{"compound": "LaYBiTe", "space_group": "R3m, rhombohedral", "method": "OFR2", "density of states within about 0.2 eV of the Fermi level [states/eV per atom]": 0.465, "mean Fermi velocity [10⁵ m/s]": 5.758}
{"compound": "Sc2SnO2", "space_group": "I4/mmm", "system": "(100) surface, 7.1 Å film", "method": "DFT-PBEsol", "density of states within about 0.2 eV of the Fermi level [states/eV per atom]": 0.266}
{"compound": "BaAu2BiSb", "space_group": "P4/nmm, tetragonal", "system": "(100) face, 9.9 Å thick film", "method": "DFT (LDA)", "density of states within about 0.2 eV of the Fermi level [states/eV per atom]": 0.464}
{"compound": "Gd2Au2Sn", "space_group": "P4/mbm, tetragonal", "method": "HSE03", "density of states within about 0.2 eV of the Fermi level [states/eV per atom]": 0.394, "spin polarisation near the Fermi level [%]": -1.67, "largest spin moment on one atom [μB]": 7.123}
{"compound": "LaYAu4", "system": "(101)-oriented slab, with a thickness of about 10 Å", "method": "HSEsol+SOC", "remark": "doubtful", "density of states within about 0.2 eV of the Fermi level [states/eV per atom]": 0.398}
{"compound": "Zr4NiCu", "space_group": "P4/mcc, tetragonal", "system": "(101) face, 6.0 Å thick film", "method": "HISS+SOC", "density of states within about 0.2 eV of the Fermi level [states/eV per atom]": 0.832}
{"compound": "CaAuZn2", "space_group": "Cmcm, orthorhombic", "system": "(010) face, 9.9 Å thick film", "method": "BEEF-vdW", "remark": "doubtful", "density of states within about 0.2 eV of the Fermi level [states/eV per atom]": 0.581}
{"compound": "GdCo2B2", "system": "(101) film, about 10 Å thick, with Ir for the outermost Co", "method": "DFT-r2SCAN", "density of states within about 0.2 eV of the Fermi level [states/eV per atom]": 0.357, "spin polarisation near the Fermi level [%]": 20.96, "largest spin moment on one atom [μB]": 7.097}
{"compound": "LaPd2GeSb", "space_group": "P4/nmm, tetragonal", "method": "DFT-r2SCAN", "density of states within about 0.2 eV of the Fermi level [states/eV per atom]": 0.392}
{"compound": "AuZn", "space_group": "P2_13, cubic", "system": "(001) face, 10.0 Å thick film", "method": "HISS+SOC", "density of states within about 0.2 eV of the Fermi level [states/eV per atom]": 0.251}
{"compound": "CaCoSb2", "system": "(101)-oriented slab, slab thickness of about 8 Å, surface indexed in the ordered cell", "method": "DFT-HSE06", "density of states within about 0.2 eV of the Fermi level [states/eV per atom]": 0.261, "spin polarisation near the Fermi level [%]": 37.75}
{"compound": "Sc5S2", "space_group": "C2/c, monoclinic", "system": "(100) face, 14.5 Å thick film", "method": "DFT-HSE06", "density of states within about 0.2 eV of the Fermi level [states/eV per atom]": 0.699}
{"compound": "HfCu4Zn4", "space_group": "I4/mmm, tetragonal", "system": "(100) face, 16.8 Å thick film", "method": "DFT-r2SCAN", "density of states within about 0.2 eV of the Fermi level [states/eV per atom]": 0.341}
{"compound": "Pt4Zn3Ga", "space_group": "I4/mmm, tetragonal", "system": "(100) face, 6.0 Å thick film", "method": "DFT-r2SCAN", "density of states within about 0.2 eV of the Fermi level [states/eV per atom]": 0.367}
{"compound": "Zr3Ta2C5", "system": "(100)-oriented slab, ≈14-Å-thick layer, film plane {211} in the underlying cubic frame, outermost Ta exchanged for Al", "method": "HISS", "density of states within about 0.2 eV of the Fermi level [states/eV per atom]": 0.258}
{"compound": "Ti2VSi2Ge", "space_group": "Cmmm", "system": "(010) surface, 10.7 Å film", "method": "DFT-r2SCAN", "density of states within about 0.2 eV of the Fermi level [states/eV per atom]": 0.563}
{"compound": "Zr2Zn2GaAl", "space_group": "P-6m2, hexagonal", "method": "DFT-HSE06", "density of states within about 0.2 eV of the Fermi level [states/eV per atom]": 0.276}
{"compound": "hcp barium", "space_group": "P6_3/mmc, hexagonal", "system": "(0001) face, 7.1 Å thick film", "method": "DFT-r2SCAN", "density of states within about 0.2 eV of the Fermi level [states/eV per atom]": 2.066}
{"compound": "La2Sb", "space_group": "P4/nmm", "method": "r2SCAN+SOC", "density of states within about 0.2 eV of the Fermi level [states/eV per atom]": 1.023}
{"compound": "ScRuIn", "system": "(10-10)-oriented slab, film thickness ~11 Å, plane indexed on the ordered lattice, Ge replacing the outermost In atoms", "method": "optB88-vdW", "density of states within about 0.2 eV of the Fermi level [states/eV per atom]": 0.719}
{"compound": "L10 FeNi", "space_group": "P4/mmm, tetragonal", "method": "DFT (LDA)", "density of states within about 0.2 eV of the Fermi level [states/eV per atom]": 0.659, "mean Fermi velocity [10⁵ m/s]": 4.377, "spin polarisation near the Fermi level [%]": -31.71, "largest spin moment on one atom [μB]": 2.522, "lab value": "FeNi (alloy, Fm-3m): ordered moment = 2.6 μB (for Fe, neutron diffuse scattering)"}
{"compound": "Ca4IrZn", "space_group": "C2/c", "system": "(001) surface, 8.2 Å film", "method": "DFT-HSE06", "density of states within about 0.2 eV of the Fermi level [states/eV per atom]": 0.554}
{"compound": "Mg2ScPd2", "space_group": "P-3m1, trigonal", "system": "(0001) face, 11.0 Å thick film", "method": "DFT-r2SCAN", "remark": "doubtful", "density of states within about 0.2 eV of the Fermi level [states/eV per atom]": 0.559}
{"compound": "YAuCuIn", "system": "(110)-oriented slab, thickness of about 10 Å, with substitution of the outermost Au by Pt", "method": "rev-vdW-DF2", "remark": "doubtful", "density of states within about 0.2 eV of the Fermi level [states/eV per atom]": 0.609}